DFT results

| compound | space group | case | method | remark | result | measured |
|---|---|---|---|---|---|---|
| ZrWSi4 | C2/m | - | LDA | - | ΔH_f -0.45 eV atom⁻¹ | - |
| hexagonal tungsten disulfide (WS₂) | #194 | -3% biaxial strain in the (0001) plane | PBE+D3(BJ) | - | min. optical phonon freq. at Γ (imag. as negative) 30.98 cm⁻¹; mean electronic dielectric constant ε_∞ 11.55; direction-averaged n(0) 3.399 | unstrained WS2 (3R, R3m): electronic permittivity = 6.8 (along c, from reflectance at 0.83 um, at liquid-nitrogen temperature); unstrained WS2 (layered, uniaxial, P63/mmc): refractive index = 2.44 (at 1550 nm, along c, spectroscopic ellipsometry) |
| ordered In₀.₇₅Ga₀.₂₅Se₀.₇₅S₀.₂₅ | - | 2D slab, +1.2% biaxial strain in its plane | vdW-DF2 | doubtful | electron affinity 4.73 eV | - |
| hexagonal chromium disilicide | - | +2.4% uniaxial strain along [0001] | GGA-PBEsol | - | average strain perpendicular to the loading direction -0.502 % | - |
| orthorhombic Ag₃Ga₅ | #38 | on the lattice of Ag3Al5 | GGA-PBEsol | doubtful | D(E) averaged from about 0.2 eV below to about 0.2 eV above E_F 0.353 states/eV per atom | - |
| rhombohedral NiHfO₃ | #148 | - | r²SCAN | - | magnetic moment 0.40 μB per atom | - |
| orthorhombic ordered VW₀.₅Mo₀.₅Te₄ | #25 | +1.5% biaxial strain in the (010) plane | rev-vdW-DF2 | - | a 3.615 Å; b-axis length 13.47 Å; c lattice constant 6.269 Å; mass density 7.633 g/cm³; average nearest-neighbor distance 2.707 Å; distance from tellurium to the closest atom in its first coordination shell 2.695 Å | - |
| tetragonal silver indium oxide (AgInO₂) | #123 | - | LDA | doubtful | D(E) averaged from about 0.2 eV below to about 0.2 eV above E_F 0.296 states/eV per atom | - |
| monoclinic ordered In₂S₂.₅Se₀.₅ | #5 | -0.5% uniaxial strain along [100] | HSE06@PBE | doubtful: the step to a band edge, which was taken from another method's bands, may not hold here | calculated E_gap 1.32 eV | - |
| WC-type tantalum arsenide | - | +1.5% biaxial strain in the (0001) plane | PET-MAD-S 1.6 (machine-learned potential) | - | min. optical phonon freq. at Γ (imag. as negative) 232.7 cm⁻¹ | - |
| rhombohedral Ni₃Cu₃Sn₂ | #160 | at 20 GPa | GGA-PBEsol | - | D(E) averaged from about 0.2 eV below to about 0.2 eV above E_F 0.402 states/eV per atom | - |
| orthorhombic ordered Si₁.₅Ge₀.₅C | #44 | -0.8% uniaxial strain along [100] | GGA-PBEsol | - | distance from C to its farthest first-shell neighbor 1.928 Å; average strain perpendicular to the loading direction 0.236 % | - |
| monoclinic Ge₄N₄OS | #8 | - | PBE+D3 | - | calculated E_gap 2.77 eV | - |
| hexagonal ordered Ge₀.₇₅Si₀.₂₅ | #186 | +4.5% shear strain between [0001] and [1-100] | GFN1-xTB (tight binding) | - | min. optical phonon freq. at Γ (imag. as negative) 43.44 cm⁻¹ | - |
| cubic TiNbCo₄ | #216 | - | GGA-PBE | - | mass density 8.401 g/cm³; average nearest-neighbor distance 2.488 Å; a 6.677 Å; mean distance between the niobium site and the 16 closest atoms 2.800 Å | - |
| HfSnS4 | P-3m1 | - | LDA | doubtful: it includes the strain energy of another functional's geometry | ΔH_f -1.10 eV atom⁻¹ | - |